DFT results

(110)-oriented Pb3SnSe4 surface (P4/mmm), 15.1 Å film / SCAN / calculated direct band gap 0.529 eV
TlCuS (P4/nmm), freestanding sheet, 1 layer / evGW0@r²SCAN / calculated direct band gap 1.523 eV
(010)-oriented Sc2Ga3AlN6 surface (Cmmm), 12.8 Å film / sX-LDA / calculated direct band gap 1.259 eV
SrYAuSe3, thin film exposing the (010) face, about 8 Å thick (on the ordered crystal's own axes), with S for the outermost Se / r²SCAN / calculated direct band gap 2.442 eV
(010)-oriented BiAs3Se6 surface (P2_1/m), 7.7 Å film / TASK / calculated direct band gap 1.185 eV
ZnMoO4 (P2/c) / HSE / calculated direct band gap 3.771 eV; vs experimental value: band gap 3.17 eV (powder, diffuse reflectance)
LiBa2AgP2 (P-6m2) / r²SCAN+D3(BJ)-ATM+SOC / calculated direct band gap 1.063 eV
(11-20)-oriented TlAsTe2 surface (R3m), 4.2 Å film / GGA-PBEsol / calculated direct band gap 1.156 eV
K3LaF6 (C2/m) / HISS+SOC / calculated direct band gap 8.929 eV
ordered In0.2Al0.8P0.8As0.2 (Imm2) / HSEsol+SOC / calculated direct band gap 1.852 eV
(100)-oriented BaMgY2O5 surface (Immm), 7.5 Å film / r²SCAN / calculated direct band gap 2.933 eV
(11-20)-oriented InBiSe2 surface (R3m), 4.2 Å film / HSE / calculated direct band gap 2.328 eV